Simulation summary

r²SCAN gives Cs3Au3As2 (Cmce) an enthalpy of formation of -0.61 eV atom⁻¹.
r²SCAN gives TlYCl2F2 (P4/mmm, no. 123) a mean atomic volume of 26.7 Å^3/atom.
HSEsol predicts that Ag2TeSeS2 (Cc, no. 9) has a mean atomic volume of 23.5 Å^3/atom.
r2SCAN+U predicts that RbTiF5 (P63/m) has a density of 3.23 g/cc and a decomposition energy (negative if stable) of 53 meV/atom.
DD-r2SCANH with spin-orbit coupling predicts that Hg4O2BrF (P-1, no. 2) has a bandgap difference (lowest direct − fundamental, DD-r2SCANH) of 0.19 eV.
PBE gives CuGaF6 (R32, no. 155) a net magnetization of 0.00 μ_B/atom.
In experiments on PbI2 (R-3m), the volume is 41.84 Å³/atom (diffraction). PBE predicts that PbI2 (C2/m) has a mean atomic volume of 54.2 Å^3/atom.
r²SCAN gives BaMgSi (Cmc21, no. 36) a net magnetization of 0.00 μ_B/atom.
HSE06 gives cubic CsClO4 a net magnetization of 0.00 μ_B/atom.
r2SCAN+rVV10 gives Sr(PF6)2 (P-4m2, no. 115) a density of 3.07 g/cc, a decomposition energy (negative if stable) of 3 meV/atom and an atomisation energy per atom of 4.46 eV atom⁻¹.
r2SCAN+rVV10 gives CsPb2CoO6 (P-31m, no. 162) a calculated bandgap of 1.30 eV.
As measured, AgAlS2 (I-42d) has a density of 3.94 g/cm³ (chalcopyrite). PBE gives chalcopyrite AgAlS2 a density of 3.81 g/cc, a decomposition energy (negative if stable) of -73 meV/atom and an atomisation energy per atom of 3.79 eV atom⁻¹.
r2SCAN+U+rVV10 gives Sr2Mn2O5 (Pbam, no. 55) an enthalpy of formation of -2.63 eV atom⁻¹.
In the lab, ZnSiAs2 (I-42d) shows a smallest direct gap of 2.12 eV (chalcopyrite, 300 K, A transition, pseudodirect material) and a density of 4.7 g/cm³ (chalcopyrite). HSE06 predicts that chalcopyrite ZnSiAs2 (I-42d) has a calculated min. direct gap of 1.78 eV and a density of 4.66 g/cc.
r²SCAN predicts that TcGaGe (I4mm, no. 107) has a mean atomic volume of 14.3 Å^3/atom.
r2SCAN+D3 gives CuMg(OH)4 (Pm, no. 6) a mean atomic volume of 8.4 Å^3/atom.
Experimentally, LaMnO3 (Pnma) has a density of 6.57 g/cm³ and a cohesive energy of 6.084 eV per atom (perovskite). PBE gives LaMnO3 (Pnma) a density of 6.55 g/cc, a decomposition energy (negative if stable) of -34 meV/atom, an atomisation energy per atom of 6.12 eV atom⁻¹ and a density of states at the Fermi energy of 0.11 per eV per atom.
r2SCAN+rVV10 gives NaOH (I4/mmm, no. 139) a net magnetization of 0.00 μ_B/atom.
r²SCAN predicts that LuPt6AgB2 (P6/mmm, no. 191) has an enthalpy of formation of -0.64 eV atom⁻¹.
PBE gives RbMnSb (P4/nmm) a calculated bandgap of 0.75 eV.
r2SCAN+rVV10 predicts that TiNbTe2Se2 (P2/m, no. 10) has a mean atomic volume of 24.6 Å^3/atom.
r²SCAN gives Ce10Co2Si5 (I422, no. 97) a calculated bandgap of 0.00 eV.
HSEsol gives NaAuBe2As2 (P-3m1) a calculated bandgap of 0.28 eV.
r2SCAN+D4 predicts that Hg3ZnBr4 (C2/m, no. 12) has a mean atomic volume of 29.2 Å^3/atom.
r2SCAN+U predicts that Cs2MnI6 (Fm-3m, no. 225) has a maximum atomic magnetic moment μ_max of 4.16 μ_B, a μ_0M of 0.09 T, an absolute value of the spin polarization at E_F of 59 % and an energy gain of the FM state over the most stable alternative spin configuration of 33.2 meV per magnetic atom.
r2SCAN+U gives MnVO3 (P-1) a net magnetization of 0.00 μ_B/atom.
PBE gives OsAl2 (I4/mmm, no. 139) a shear modulus of 142 GPa and a Young's modulus of 341 GPa.
PBE gives HfTaV4 (F-43m, no. 216) a net magnetization of 0.00 μ_B/atom.
r²SCAN gives GdUN2 (R-3m) (remark: the magnetic order is undecided) a net magnetization of 0.00 μ_B/atom.
r²SCAN gives LiBaInSb2 (P3m1, no. 156) (spin polarization neglected) a mean atomic volume of 32.5 Å^3/atom.
In experiments on LiAsO3 (R-3), the volume is 9.48 Å³/atom (diffraction). r2SCANh predicts that LiAsO3 (Pnma, no. 62) has a mean atomic volume of 8.9 Å^3/atom.
r²SCAN gives La2Fe3Co2Ni12 (R-3m, no. 166) a net magnetization of 0.95 μ_B/atom.